Calculated properties

## Co2MnAl (space group Fm-3m)
r2SCAN meta-GGA results
largest atomic moment: 2.86 μB
magnetisation: 1.06 T
size of the spin polarisation at Fermi level: 38 %
lead of parallel spins over the best other order: 40 meV per magnetic atom
experimental value: saturation magnetisation 0.988 T (bulk)

## orthorhombic CaTiO3 (space group Pnma)
PBE0 results
calculated least direct gap: 4.68 eV
density: 4.08 g/cm³
energy above competing phases: -18 meV/atom
experimental value: smallest direct gap 3.5 eV (orthorhombic perovskite, Gamma-Gamma, approximate), density 4.01 g/cm³ (perovskite, from specific gravity)

## cubic Ti2N (space group Fd-3m, No. 227)
r2SCAN meta-GGA results
calculated band gap: 0.00 eV

## Ag5Al4 (space group Cmcm), (001) surface
r2SCAN meta-GGA results
surface energy: 0.73 J/m2

## monoclinic InIrO4 (space group P2/c, No. 13)
r2SCAN meta-GGA results
density: 8.72 g/cm³
energy above competing phases: 81 meV/atom
cohesive energy: 4.65 eV/atom
states at Fermi level: 0.37 per eV per atom

## Ag2CdSiS4 (space group Pmn21), (010) surface, atoms: as cut
r2SCAN+rVV10 results
semilocal ionisation energy: 5.13 eV
semilocal electron affinity: 3.63 eV

## (010) monoclinic NiWO4 surface (space group P2/c, No. 13)
the study of adsorption in HSE06 (starting from r2SCAN's structures) results
adsorption energy of CO by HSE06: -0.40 eV

## tetragonal Ti3Sn2O10 (space group P4_2/mnm, No. 136)
r2SCAN+rVV10 results
net magnetic moment: 0.00 μB/atom

## tetragonal AuI (space group P4_2/ncm, No. 138)
r2SCAN+D4 results
shear modulus: 6 GPa
Young's modulus: 16 GPa

## 2H β-GaSe
HSE06 hybrid DFT results
calculated least direct gap: 1.66 eV
calculated band gap with spin-orbit coupling: 1.64 eV
experimental value: smallest direct gap 1.97 eV (powder, diffuse reflectance), band gap 2.0 eV

## monoclinic Zr2Se3S3 (space group Pm, No. 6)
HSE06+D3 results
volume: 21.5 Å³/atom

## Cu2HgGeTe3S (space group Cm), (001) surface
r2SCAN meta-GGA results
surface energy: 0.32 J/m2